- CdMnTe$_2$ [Cm], +0.75% uniaxial strain along [010]: PW91 largest spin moment on one atom 4.089 μB
- BaCuCoAs$_2$ [I$\bar{4}$m2], -3% biaxial strain in the (001) plane: MACE-MPA-0 (machine-learned potential) volume 20.6 Å³ per atom
- Cs2InSbBr6 [Fm-3m], -3% biaxial strain in the (111) plane: r2SCAN volume 39.1 Å³ per atom
- Ba$_3$Sn$_3$SiGe$_2$ [R32]: SevenNet-0 (machine-learned potential) volume 32.8 Å³ per atom
- B$_4$N$_3$As [Amm2], on the lattice of B4N3P: rVV10 density of states within about 0.4 eV of the Fermi level 0.064 states/eV per atom
- WMoS$_2$Se$_2$ [P$\bar{6}$m2]: r2SCAN (remark: doubtful: it includes the strain energy of another functional's geometry) formation energy -0.83 eV per atom
- HfWO5 [Pmn21], at 8 GPa: HSE06@PBE calculated smallest direct gap 2.486 eV
- AlB$_2$N$_3$ [P3m1]: LDA (remark: doubtful: it includes the strain energy of another functional's geometry) formation energy -0.97 eV per atom
- famatinite-type Cu$_3$AsSe$_4$, -1.5% uniaxial strain along [100]: r2SCAN density of states within about 0.2 eV of the Fermi level 0.251 states/eV per atom, energy relative to the unstrained cell 0.722 meV/atom, uniaxial stress, positive in tension -0.690 GPa
- HfPtS$_4$ [P2/m], +0.75% biaxial strain in the (100) plane: PBE+D3(BJ) hole mass (harmonic mean over directions) 0.595 m_e, energy relative to the unstrained cell 0.956 meV/atom, mean in-plane stress, positive in tension 1.090 GPa
- hcp Ti: rSCAN density of states within about 0.2 eV of the Fermi level 0.903 states/eV per atom, mean Fermi velocity 3.161 10⁵ m/s
- HgInSSe [P-6m2]: PBE+D3(BJ) formation energy -0.24 eV per atom
- ZnGeN2 [P3m1], on the lattice of ZnSiN2: PBEsol (remark: without LO-TO splitting) highest zone-center phonon 855 cm⁻¹; vs experiment: unstrained ZnGeN2 (Pna21): highest zone-centre phonon = 785.9 cm⁻¹ (single crystal, polarized micro-Raman)
- Al$_2$NP [P$\bar{6}$m2]: rVV10 volume 21.1 Å³ per atom
- PbSrZr$_2$O$_6$ [Fm$\bar{3}$m]: LDA lowest optical phonon at the zone centre (negative if imaginary) -194.1 cm⁻¹, mean electronic relative permittivity 5.783, long-wavelength refractive index (mean over directions) 2.405, birefringence (extraordinary less ordinary index) 0.000
- Cs3KRb2Cl3Br3 [No. 35], biaxially strained by +3.6% in the (010) plane, cell otherwise fixed: PBE energy relative to the unstrained cell 7.876 meV/atom, mean in-plane stress, positive in tension 0.933 GPa
- CdIn$_4$As$_4$S [R3m]: r2SCAN lattice constant a 4.296 Å, lattice constant c 52.49 Å, density 5.363 g/cm³, mean distance to the nearest neighbour 2.602 Å, shortest distance from As to its first shell of neighbours 2.606 Å, longest distance from As to its first shell of neighbours 2.661 Å
- Pt$_2$Ge [P6$_3$/mmc]: TPSS (remark: doubtful: it includes the strain energy of another functional's geometry) formation energy -0.25 eV per atom
- Ru2Cl3Br3 [Amm2]: rVV10 volume 24.6 Å³ per atom
- In$_2$AlAs$_3$ [P3m1], -3% uniaxial strain along [1-100]: PBEsol energy relative to the unstrained cell 6.279 meV/atom, uniaxial stress, positive in tension -2.409 GPa
- ScInSi$_2$O$_7$ [C2/m]: SevenNet-0 (machine-learned potential) shear modulus (Hill average) 61.32 GPa, Young's modulus (Hill average) 161.9 GPa, highest zone-centre vibration of the computed cell 1112 cm⁻¹, energy relative to the C2 order -1.690 meV/atom, Poisson's ratio (Hill average) 0.320, longitudinal speed of sound in a polycrystal 7.537 km/s
- NaSbS$_2$ [R$\bar{3}$m]: MACE-MPA-0 (machine-learned potential) volume 23.5 Å³ per atom; vs experiment: NaSbS2 (P-1): volume = 23.95 Å³/atom (diffraction)
- SrAl$_2$HfO$_6$ [P4/mmm], at 6 GPa: PBEsol electron effective mass 0.55 electron masses
- BaNa$_2$S$_2$ [P$\bar{3}$m1]: LDA formation energy -1.74 eV per atom
- MoCrGe$_2$S$_2$ [P2/m]: LDA (remark: not the ground state) density of states within about 0.2 eV of the Fermi level 0.678 states/eV per atom, spin polarisation near the Fermi level 24.21 %, largest spin moment on one atom 0.797 μB
- BC8 Sn, at 2.5 GPa: PBEsol calculated band gap 0.00 eV; vs experiment: Sn (α, Fd-3m) at ambient pressure: band gap = 0.0 eV (0 K)
- WSTe [R3m]: PBE+D3(BJ) volume 20.3 Å³ per atom
- Bi$_2$Se$_3$ [Pnma], at 6 GPa: LDA lattice constant a 11.10 Å, lattice constant b 3.966 Å, lattice constant c 10.88 Å, density 9.084 g/cm³, mean distance to the nearest neighbour 2.782 Å, shortest distance from Bi to its first shell of neighbours 2.753 Å; vs experiment: Bi2Se3 (Pnma): a = 11.83, b = 4.09, c = 11.62 Å (diffraction, on the paper's own axes); Bi2Se3 (paraguanajuatite, R-3m) at ambient pressure: density = 7.68 g/cm³ (single crystal)
- Sc$_5$InN$_6$ [P2/m], +0.8% biaxial strain in the (001) plane: PBEsol calculated band gap 0.43 eV
- Sc5AlN6 [C2/m]: HSE06 calculated band gap 1.12 eV
- InAlO$_3$ [R32], -1% biaxial strain in the (10-10) plane: PBEsol energy relative to the unstrained cell 2.397 meV/atom, mean in-plane stress, positive in tension -3.332 GPa
- WSSe [Pm], -3.6% biaxial strain in the (001) plane: r2SCAN+D3(BJ)-ATM volume 18.4 Å³ per atom